Simulation summary

Within PBEsol, orthorhombic ThSeF2 (space group Pmmn, #59) (keeping the ThSF2 lattice) is found to have a computed E_g^dir of 2.111 eV. trigonal Cd2HgS2Te (space group P3m1, #156) was studied in M11, where its computed E_g^dir equals 4.255 eV. Within GW (G0W0@r2SCAN), triclinic CuAgIn2S2Se2 (space group P1, #1) is found to have a computed E_g^dir of 0.477 eV. Within r2SCANh, tetragonal BaSrPF (space group P4/nmm, #129) is found to have a computed E_g^dir of 2.353 eV. trigonal RbGaAsH (space group P3m1, #156) (keeping the RbAlAsH lattice) was studied in DD-r2SCANH, where its computed E_g^dir equals 1.901 eV. tetragonal ordered ZnS0.6Se0.4 (space group I-4m2, #119) was studied in HSE06, where its computed E_g^dir equals 2.834 eV. triclinic Na2BeGeSe3S (space group P1, #1) (ε_biax = +1.5% in the (001) plane, all other strains zero) was studied in LDA, where its computed E_g^dir equals 1.966 eV. Within r2SCAN, hexagonal Ca3NP (space group P63/mmc, #194) is found to have a computed E_g^dir of 1.157 eV. CdSiN2 (space group I-42d) (-1.5% biaxial strain in the (001) plane) was studied in HSE06, where its computed E_g^dir equals 3.712 eV. monoclinic AsFCl2 (space group Cm, #8) (external pressure of 4.5 GPa) was studied in DD-RSH-CAM, where its computed E_g^dir equals 5.124 eV. Within LDA, trigonal ordered Ga0.25Al0.75N (space group P3m1, #156) (external pressure of 15 GPa) is found to have a computed E_g^dir of 3.896 eV. In the lab, Ga0.25Al0.75N (alloy, wurtzite, P63mc) shows a band gap of 5.25 eV (film, 300 K, deep-UV photoluminescence). MgCd3S2Se2 (space group R-3m) was studied in HSE06, where its computed E_g^dir equals 1.195 eV. cubic CdTe (uniaxial [110] strain of +3%) was studied in r2SCAN, where its computed E_g^dir equals 1.063 eV. As measured, unstrained CdTe (F-43m) has a band gap of 1.4 eV (298 K, direct). Within r2SCAN, InAl3P2Sb2 (space group Cm) is found to have a computed E_g^dir of 1.438 eV. Within optB88-vdW, tetragonal SrHfN2 (space group P4/nmm, #129) is found to have a computed E_g^dir of 1.528 eV. Within BEEF-vdW, monoclinic Ca3PCl3 (space group Pm, #6) (keeping the Cd3PCl3 lattice) is found to have a computed E_g^dir of 2.156 eV. Within TPSSh, InAlSb2 (space group P-4m2) is found to have a computed E_g^dir of 1.160 eV. monoclinic SrPbNb2O8 (space group C2/m, #12) was studied in HSE12s, where its computed E_g^dir equals 4.962 eV, its Hill-averaged shear modulus G_H equals 26.91 GPa, its VRH Young's modulus equals 68.54 GPa, its VRH Poisson's ratio equals 0.273, its polycrystalline longitudinal sound velocity equals 4.178 km/s and its transverse acoustic velocity v_T in polycrystalline form equals 2.333 km/s. In4AlPAs4 (space group Imm2) (at 1.5 GPa) was studied in evGW@r2SCAN, where its computed E_g^dir equals 1.152 eV. monoclinic AgAl2O3Br (space group Cm, #8) (keeping the AgAl2O3I lattice) was studied in HSE12, where its computed E_g^dir equals 2.583 eV. Within PBEsol, AlHBr (space group Immm) (on the lattice of TlHBr) is found to have a computed E_g^dir of 1.692 eV. rhombohedral ordered MgSe0.8Te0.2 (space group R3m, #160) was studied in GW (G0W0@r2SCAN), where its computed E_g^dir equals 3.149 eV. Within HSE06, trigonal KLuSe2 (space group P-3m1, #164) (ε_biax = +2% in the (10-10) plane, all other strains zero) is found to have a computed E_g^dir of 3.274 eV. LiGaGe (space group F-43m) was studied in HSE06, where its computed E_g^dir equals 0.702 eV. tetragonal LiAlSe2 (space group P-4m2, #115) was studied in r2SCAN+rVV10, where its computed E_g^dir equals 2.514 eV. As measured, LiAlSe2 (Pna21) has a band gap of 3.6 eV (powder, optical band gap). BaLu2S4 (space group Fd-3m) was studied in RS-DDH, where its computed E_g^dir equals 4.179 eV. Within HSE06, PbFCl-type BaFCl (shear strain of +2.4% between the [001] and [110] directions) is found to have a computed E_g^dir of 6.800 eV, a strain energy of 0.831 meV per atom and a shear stress component of 0.471 GPa. orthorhombic ordered BaSe0.25Te0.75 (space group Pmmm, #47) (external pressure of 6 GPa) was studied in HISS+SOC, where its computed E_g^dir equals 1.985 eV. Within HISS+SOC, orthorhombic FrK3F4 (space group Cmmm, #65) is found to have a computed E_g^dir of 7.835 eV, a Hill-averaged shear modulus G_H of 14.71 GPa, a VRH Young's modulus of 37.74 GPa, a VRH Poisson's ratio of 0.283, a polycrystalline longitudinal sound velocity of 3.495 km/s and a transverse acoustic velocity v_T in polycrystalline form of 1.924 km/s. cubic LiTiRhPb (space group F-43m, #216) was studied in AM05, where its computed E_g^dir equals 1.385 eV. rhombohedral MgGeN2 (space group R-3m, #166) (uniaxial [11-20] strain of +1%) was studied in HSE06@PBE, where its computed E_g^dir equals 4.060 eV. In the lab, MgGeN2 (Pna21) shows a band gap of 4.28 eV (film, optical transmittance). trigonal ordered Hf0.5Zr0.5S2 (space group P-3m1, #164) (+1.5% isotropic strain within the (0001) plane) was studied in B3PW91, where its computed E_g^dir equals 2.642 eV.